wurtzite BN
functional: GLLB-SC
me*: 0.43 m_e

cubic Cr₃GaP (space group Pm-3m)
functional: SCAN
net magnetic moment μ: 1.72 μ_B/atom

L10 FePt (space group P4/mmm)
functional: GGA-PBEsol
net magnetic moment μ: 1.59 μ_B/atom
experiment: net moment = 1.7 μB/atom

tetragonal LaRu₂Cd₂B (space group P4/mmm), (001) plane strained biaxially by +1.5%
functional: PET-MAD-S 1.6 (machine-learned potential)
V/N: 18.5 A^3/atom